[r2SCAN+rVV10] Rb₃CuCl₅ (C2/c) (remark: the magnetic order is undecided): largest atomic moment = 0.57 μB, magnetisation = 0.04 T, lead of parallel spins over the best other order = 0.0 meV per magnetic atom
[r²SCAN] YRh₂B (Pnma): magnetic moment = 0.00 μB/atom
[PBE] Be₂B (P-62m): density = 2.22 g/cm³, energy above competing phases = 173 meV/atom, cohesive energy = 4.41 eV/atom, states at Fermi level = 0.12 per eV per atom [lab value: Be2B (cubic, Fm-3m): density 1.89 g/cm³]
[r2SCAN+rVV10] U₂CN (I4₁/amd): largest atomic moment = 1.17 μB, magnetisation = 0.55 T, size of the spin polarisation at Fermi level = 37 %, lead of parallel spins over the best other order = 12 meV per magnetic atom
[r²SCAN] RbPbF3 (P21/c): magnetic moment = 0.00 μB/atom
[r²SCAN] Mn₂CoGe (Imm2): largest atomic moment = 3.50 μB, magnetisation = 0.00 T, size of the spin polarisation at Fermi level = 0.0 %, lead of parallel spins over the best other order = -43 meV per magnetic atom [lab value: Mn2CoGe (F-43m): saturation moment per atom 0.7475 μB (polycrystal, 5 K, SQUID)]
[r2SCAN+rVV10] Cs₃FeSe₂I₂ (Immm): formation energy = -1.36 eV/atom
[r2SCAN+U] Fe₃O₄ (I4₁/amd): lead of parallel spins over the best other order = -102 meV per magnetic atom
[HSE06] Rb2LiYF6 (Fm-3m): theoretical least direct gap = 9.35 eV
[r²SCAN] CaFe₂Se₄ (C2/c): largest atomic moment = 3.39 μB, magnetisation = 0.00 T, lead of parallel spins over the best other order = -348 meV per magnetic atom
[r2SCAN+rVV10] NaGdRe₄O₁₆·4H₂O (P-4n2): theoretical band gap = 4.64 eV
[r²SCAN] SrAuN (C2/m): density = 7.65 g/cm³, energy above competing phases = 97 meV/atom, cohesive energy = 3.94 eV/atom, states at Fermi level = 0.05 per eV per atom
[AFQMC on cohesion (with the RPA's size correction)] zinc blende CdSe (F-43m): cohesive energy by AFQMC = 2.59 eV per atom, share of the cohesive energy that comes from correlation = 39 % [lab value: CdSe (P63mc): cohesive energy 484 kJ/mol (heats of formation)]
[r²SCAN] YNi₄Cd (F-43m) (remark: the magnetic order is undecided): largest atomic moment = 0.21 μB, magnetisation = 0.09 T, size of the spin polarisation at Fermi level = 32 %, lead of parallel spins over the best other order = 2 meV per magnetic atom
[r2SCAN+rVV10] AcSn₂Br₇ (P2₁/m): density = 5.14 g/cm³, cohesive energy = 3.54 eV/atom
[PBE] MnTa₂O₆ (R3): density = 7.42 g/cm³, energy above competing phases = 35 meV/atom, cohesive energy = 6.82 eV/atom [lab value: MnTa2O6 (tantalite, Pbcn): density 8.1 g/cm³]